CuPt-ordered InGaAs₂ [R3m, #160], (11-20) surface, 8.4 Å film by GGA-PBEsol -> EA 4.08 eV
C15 HfFe₂ [Fd-3m, #227] by r2SCAN meta-GGA -> electronic density of states near the Fermi level (within about 0.4 eV) 0.465 states/eV per atom, spin polarization P close to the Fermi level 0.60 %, largest atomic spin magnetic moment 2.392 μB
Sc₃B₅AsP₇ [Pm, #6] by PET-OMat-S (machine-learned potential) -> modulus of rigidity (Hill average) 40.48 GPa, Hill-averaged Young's modulus 98.31 GPa, frequency of the highest optical mode at Γ in the computed cell 805.4 cm^-1, enthalpy of mixing ΔH_mix from the Pm end members Sc₃B₅As₈ and Sc₃B₅P₈ 21.75 meV/atom
Y₃Pt₄ [R-3, #148], Ag atom occupying a Pt lattice site (site 1 of 3), 1 in 16 by PET-MAD-S 1.6 (machine-learned potential) -> energy of substitution 1.93 eV
NaCl-type SnSe, (0 0 1) surface, 9.1 Å film by GGA-PBE -> surface energy per unit area 0.21 J m-2
Mg₃Zn₂O₅ [C2/m, #12], (1 0 0) surface, 17.3 Å film by PBE+U (remark: doubtful: it includes the strain energy of another functional's geometry) -> surface energy per unit area 2.55 J m-2
SnPbSe₂, nanosheet by SCAN (remark: doubtful) -> EA 3.02 eV
Cd₃ZnS₂Se₂ [Cm, #8], (0 1 0) surface, 10.4 Å film by DFT-LDA -> IP 5.89 eV
rock-salt TiC, (0 0 1) surface, 13.0 Å film by GGA-PBEsol -> work function Φ 4.63 eV; vs measured: work function 3.8 eV ((001) face, experiment quoted from Oshima et al.)
AlInO₃ [P6₃/mmc, #194] by HSE06@PBE -> theoretical energy band gap 4.00 eV
Zn₆Se₃TeS₂ [P2, #3], N atom occupying a Se lattice site (site 1 of 2), 1 in 6 by r2SCAN meta-GGA -> unit cell dimension a 6.843 angstrom, lattice parameter b 3.798 angstrom, lattice constant c 8.955 angstrom, average distance from the impurity site to the 4 nearest atoms 1.984 angstrom, change in average atomic volume -5.295 %
InGaSeTe [C2, #5] by MACE-MPA-0 (machine-learned potential) (remark: without LO-TO splitting) -> highest optical phonon frequency at Γ 221 cm^-1